AM05 predicts that TiTe (No. 63) has a formation energy per atom of -0.63 eV per atom.
MS-B86bl predicts that MnFe3B4 (No. 15) has an average DOS within approximately ±0.4 eV of the Fermi level of 0.503 states/eV per atom, a spin polarization near the Fermi level of -31.43 % and a maximum local spin moment of 2.138 μ_B.
SevenNet-l3i5 (machine-learned potential) predicts that CsY2H7 (No. 65) has a lowest zone-center optical phonon frequency (negative if imaginary) of -69.48 cm⁻¹.
HSE06 predicts that Pd3Ag2 (P4/mmm) (+2% biaxial strain in the (001) plane) (remark: doubtful) has an average DOS within approximately ±0.2 eV of the Fermi level of 0.492 states/eV per atom and an E(ε) − E(0) of 4.282 meV atom⁻¹.
r2SCAN gives Ba2Pd3O5 (No. 65) (at 10 GPa) a unit-cell edge length a of 4.037 Å, a unit-cell parameter b of 20.39 Å, a lattice constant c of 3.535 Å, a density ρ of 7.692 g/cm³, a mean NN distance of 2.138 Å and a distance from oxygen to the closest atom in its first coordination shell of 1.993 Å.
WC gives AuAg (No. 221) a volume of 17.3 Å3/atom.
PBEsol predicts that MnPd5Sb (No. 123) has a G_Hill of 61.39 GPa, a Hill Young's modulus E_H of 163.5 GPa, an elastic stiffness coefficient c11 of 217.5 GPa, an elastic stiffness coefficient c12 of 121.5 GPa, an elastic stiffness coefficient c13 of 142.1 GPa and an elastic stiffness coefficient c33 of 214.6 GPa.
PBEsol gives Pt4NiCu3 (No. 123) (under uniaxial strain of +3% in the [100] direction, other dimensions fixed) an average DOS within approximately ±0.2 eV of the Fermi level of 0.964 states/eV per atom, a spin polarization near the Fermi level of -27.70 %, a maximum local spin moment of 0.818 μ_B, an E(ε) − E(0) of 10.73 meV atom⁻¹ and a uniaxial stress σ (positive in tension) of 8.731 GPa.
r2SCAN gives Ni4In3 (No. 139) a volume of 15.2 Å3/atom.
PBEsol predicts that SiO2 (No. 14) (-2% biaxial strain parallel to (001)) (remark: doubtful) has a lattice constant c of 17.61 Å and an ε_⊥ (normal to the (001) plane) of 0.663 %.
HSE06 gives AlBN2 (No. 25) a calculated energy gap of 3.89 eV.
GLLB-SC predicts that NiAs-type MgTe (P63/mmc) has a harmonic mean of the directional hole effective masses of 0.367 m0.
r2SCAN gives In3PBi2 (No. 123) a volume of 26.2 Å3/atom.
PBEsol gives Zn2LaBiO6 (R-3) (+1.8% shear strain between [11-20] and [1-100]) a m_e* of 0.46 m0.
r2SCAN predicts that SnBi2ZrO6 (R3) has a volume of 15.2 Å3/atom.
In experiments on TiAlCo2 (Fm-3m), the formation enthalpy is -220 kJ/mol (powder, 298 K, high-temperature direct synthesis calorimetry). SevenNet-l3i5 (machine-learned potential) predicts that TiAlCo2 (No. 123) has a formation energy per atom of -0.60 eV per atom.
PET-OMat-S (machine-learned potential) predicts that HfTa2W8 (No. 12) has a volume of 16.8 Å3/atom.
rev-vdW-DF2 predicts that InSiTe3 (No. 162) has a volume of 31.3 Å3/atom.
PBEsol predicts that FeNi9Cu2 (No. 123) has an average DOS within approximately ±0.4 eV of the Fermi level of 1.179 states/eV per atom, a spin polarization near the Fermi level of -49.62 % and a maximum local spin moment of 2.717 μ_B.
r2SCAN predicts that Cd2ZnS2Se (Imm2) has a volume of 24.4 Å3/atom.
PET-OMat-S (machine-learned potential) predicts that GeSn11 (No. 157) (+3% shear, axes [0001] and [1-100]) has an E(ε) − E(0) of 1.870 meV atom⁻¹ and a shear stress component of 0.572 GPa.
LDA gives Ga4In4As6BiSb (Pm) an average DOS within approximately ±0.4 eV of the Fermi level of 0.094 states/eV per atom.
SCAN+rVV10 predicts that Mn2Pd3Ag4Au2 (No. 12) (AFM, alternating (001) planes) has an average DOS within approximately ±0.4 eV of the Fermi level of 0.354 states/eV per atom and a maximum local spin moment of 4.247 μ_B.
SCAN gives ZnHgS2 (No. 156) (at 2 GPa) a volume of 21.7 Å3/atom.
r2SCAN predicts that V3IrRh (No. 63) has a calculated energy gap of 0.00 eV.
PBEsol gives Bi5GeS5 (No. 12) a volume of 26.2 Å3/atom.
Measurements on unstrained Fe3Si (DO3 ordered, Fm-3m) find an ordered moment of 1.35 μB (for Fe, polarized neutron diffraction). HSE06 predicts that Fe3Si (Fm-3m) (-1.2% uniaxial strain along [001]) has an average DOS within approximately ±0.2 eV of the Fermi level of 0.288 states/eV per atom, a spin polarization near the Fermi level of -18.65 % and a maximum local spin moment of 2.954 μ_B.
HSEsol gives Fe9Al2Ga (No. 15) (remark: doubtful: it includes the strain energy of another functional's geometry) an energy difference ΔE with respect to the Immm ordered configuration of -0.808 meV atom⁻¹.
BEEF-vdW gives GdSH (No. 129) (at 2 GPa) a magnetic moment per atom of 2.33 μ_B/atom.
r2SCAN gives AgCuBi (No. 139) (under uniaxial strain of +2.4% in the [100] direction, other dimensions fixed) a mean NN distance of 2.737 Å, a distance from silver to the closest atom in its first coordination shell of 2.660 Å and a maximum first-shell Ag–neighbour separation r_max of 3.109 Å.
r2SCAN predicts that Hf6CoSe2 (No. 189) (+2.4% [1-100] uniaxial strain) has an average Poisson strain of -0.672 %.
r2SCAN gives FeIr4 (C2/m) (-2% biaxial strain in the (001) plane) a magnetic moment per atom of 0.00 μ_B/atom.